2H-carborundum in P63mc was studied in DFT-PBE, where its min. optical phonon freq. at Γ (imag. as negative) equals 257.2 cm⁻¹.
thallium monoiodide in Fm-3m was studied in revPBE, where its mean atomic volume equals 49.4 Å^3/atom. When TlI (Pm-3m) is measured, the volume is 36.99 Å³/atom (diffraction).
ScTaO4 in P21/c (on the lattice of YTaO4) was studied in r2SCAN+rVV10, where its calculated direct band gap equals 3.858 eV.
CsRbSnF6 in P-3m1 (ordered P-3m1 structure with 100% unlike-atom pairs) was studied in DFT-PBEsol, where its calculated band-gap energy equals 5.41 eV.
Within DFT-PBE, ordered Si0.5Ge2.5N4 in I-4 (+2% (001) biaxial strain, out-of-plane dimension fixed) is found to have an E_strain of 11.30 meV/atom and an average in-plane stress (tensile positive) of 7.998 GPa.
Within DFT-r2SCAN, Ga6P5As in P3m1 is found to have a calculated band-gap energy of 1.63 eV.
Within PET-OMat-S (machine-learned potential), a 2D slab of tin(IV) oxide (uniaxially strained in-plane by +1%, normal to a shortest lattice vector) is found to have an E_strain of 1.052 meV/atom and a uniaxial stress as force per unit width (positive for tension) of 1.115 N/m.
ScInAl2N4 in P3m1 (ε_biax = -3% in the (10-10) plane) was studied in DFT-PBEsol (remark: without LO-TO splitting), where its top zone-centre optical mode equals 776 cm⁻¹.